Computed values

MACE-MPA-0 (machine-learned potential) predicts that monoclinic SnCdZn2O4 (tin cadmium zinc oxide) in Pm has a lowest zone-center optical phonon frequency (negative if imaginary) of 36.74 cm^-1. PET-OMAD-S (machine-learned potential) predicts that monoclinic Sn2Si4C5Ge in Cm has a Debye temperature ΘD from the average sound velocity of 619.5 K. r²SCAN+D3(BJ) predicts that trigonal bismuth triiodide (BiI3) in P-3 (+3.6% biaxial strain in the (0001) plane) has a computed minimum direct band gap of 2.627 eV. As measured, unstrained BiI3 (R-3) has a smallest direct gap of 1.96 eV (single crystal, spectroscopic ellipsometry). PBEsol predicts that cubic Ta-V-Co compound TaVCo4 in F-43m has a lattice constant a of 6.530 Å, a ρ_calc of 11.15 g/cm³, an average distance from each atom to its closest neighbor of 2.436 Å, a min. V–1NN distance of 2.706 Å and a first-shell V bond distance (max.) of 2.828 Å. MACE-MPA-0 (machine-learned potential) predicts that monoclinic ordered NiSi0.25Ge0.75 in Pm has an E_form of -0.35 eV per atom. PBE predicts that Ga2S2Se in Imm2 (+2.4% biaxial strain in the (100) plane) has a lowest zone-center optical phonon frequency (negative if imaginary) of 43.72 cm^-1. PBEsol gives tetragonal Be-Ta compound Be12Ta in I4/mmm (+4.5% biaxial strain in the (100) plane) an electronic DOS in a window of about ±0.4 eV centered on the Fermi energy of 0.200 states/eV per atom and a mean in-plane stress σ∥ (positive = tensile) of 13.80 GPa. BLYP gives TaNbMo2Al12 in Pmmm a computed band-gap energy of 0.00 eV. LDA gives PbSe in Cmcm (+1.2% uniaxial strain along [100]) a lowest zone-center optical phonon frequency (negative if imaginary) of 33.11 cm^-1. PBE gives orthorhombic HgPdSi2 (mercury palladium silicide) in Cmcm a volume per atom of 17.9 Å³ per atom. LDA gives Hg3S2Te in C2 (P1 order with 27% unlike pairs) a volume per atom of 23.8 Å³ per atom. PBEsol predicts that tetragonal Ti3VO8 (titanium vanadium oxide) in P-4m2 has a total magnetic moment per atom of 0.08 Bohr magnetons per atom. MACE-MPA-0+D3(BJ) (machine-learned potential) predicts that wurtzite cadmium telluride in P63mc has a C44 of 8.67 GPa, a Poisson's ratio (Voigt–Reuss–Hill average) of 0.376, an aggregate compressional wave velocity VP of 3.021 km s⁻¹, a transverse wave speed cT in a polycrystalline solid of 1.345 km s⁻¹ and a Debye temperature ΘD from the average sound velocity of 138.0 K. As measured, CdTe (F-43m) has a Debye temperature of 160 K (calorimetric, limit T to 0 K). As measured, CdTe (zincblende, F-43m) has a Poisson's ratio of 0.41, a longitudinal speed of sound of 3.4 km/s (300 K) and a transverse speed of sound of 1.7 km/s (300 K). AM05 gives monoclinic lithium iron(III) pyrophosphate (LiFeP2O7) in P21 (no spin) (remark: doubtful: it includes the strain energy of another functional's geometry) an energy relative to the ferromagnetically initialized state of 1244 meV per Fe atom. HSE06@PBE predicts that rhombohedral ordered Mg0.5Zn0.5O in R3m (+3% biaxial strain in the (0001) plane) has a computed band-gap energy of 3.21 eV. As measured, Mg0.5Zn0.5O (alloy) has a band gap of 4.5 eV (film). PBE predicts that monoclinic SrNi4As6 (strontium nickel arsenide) in C2/c has a largest atomic spin magnetic moment of 0.000 μB.